## Fe12PtPd3 in Im-3m, neutral Fe vacancy, 32-atom cell, from the pure elements
MS-B86bl results
remark: doubtful: it includes the strain energy of another functional's geometry
E_f: 1.19 eV

## alpha-ZrI2 in P2_1/m
PET-MAD-S 1.6+D3(BJ) (machine-learned potential) results
atomic volume: 31.9 Å3/atom
observed: volume 31.61 Å³/atom (diffraction)

## cadmium mercury selenide (Cd4HgSe5) in I-4m2, (100) surface, thickness t = 6.5 Å
r2SCAN results
calculated Eg (direct): 1.546 eV

## rubidium sodium gold antimonide (RbNa2Au3Sb2) in R-3m
PBEsol results
crystal density: 7.630 g/cm3
average nearest-neighbour interatomic distance: 2.952 Å
cell parameter a: 5.850 Å
c lattice constant: 21.28 Å
average distance from Sb to its 3 nearest neighbors: 2.690 Å

## wolframite TaInO4 in P2/c
HSE06 results
calculated band gap Eg: 5.30 eV

## Ni6InSn intermetallic in P-6m2, neutral Ni monovacancy (V(Ni)) (site 2 of 2), supercell size: 24 atoms
LDA results
electronic density of states near the Fermi level (within about 0.4 eV): 1.117 states/eV per atom

## Mn2RuC6N6 in P-31m, neutral N-on-C antisite, 30-atom cell
r2SCAN results
net spin magnetization integrated over the cell: 1 μ_B
largest on-site spin moment: 4.377 μ_B

## AuAg5 intermetallic in P-62m, (10-10) surface, thickness t = 12.9 Å
PBEsol results
work function Φ: 4.35 eV

## indium aluminum arsenide (In2AlAs3) in Imm2, (010) surface, thickness t = 18.9 Å
LAK results
remark: doubtful: it includes the strain energy of another functional's geometry
surface energy γ: 0.61 J m⁻²

## GaInPAs in P-4m2, neutral As-on-P antisite (As(P)) (next to 4 Ga), 32 atoms per supercell, pure elements as reference
r2SCAN+D3(BJ)-ATM results
E_f: 0.03 eV

## Zr3VS8 in R-3m, sheet, 2 layers
LDA results
magnetization M: 0.08 μB/atom

## YAgCu intermetallic in I4mm, (110) surface, thickness t = 10.0 Å
PET-OMAD-S (machine-learned potential) results
surface energy γ: 0.99 J m⁻²

## Cu3P2O8 in R3, As incorporated on the P sublattice (As(P)) (site 1 of 2), 1 out of 4
TASK results
remark: not the ground state
net spin magnetization integrated over the cell: 5.993 μ_B
largest on-site spin moment: 0.679 μ_B

## potassium gold arsenide (K3Au3As2) in R-3m, neutral K monovacancy (V(K)) (14-fold site), 32 atoms per supercell, pure elements as reference
rMS-RPBEl results
remark: doubtful: it includes the strain energy of another functional's geometry
E_f: 1.56 eV

## Ta8Ag intermetallic in I4/mmm, Li incorporated on the Ag sublattice (Li(Ag)), 1 out of 5
HISS results
electronic density of states near the Fermi level (within about 0.4 eV): 0.679 states/eV per atom

## magnesium mercury beryllium sulfide (MgHgBeS3) in P3m1
MACE-MPA-0 (machine-learned potential) results
heat of formation: -0.75 eV atom⁻¹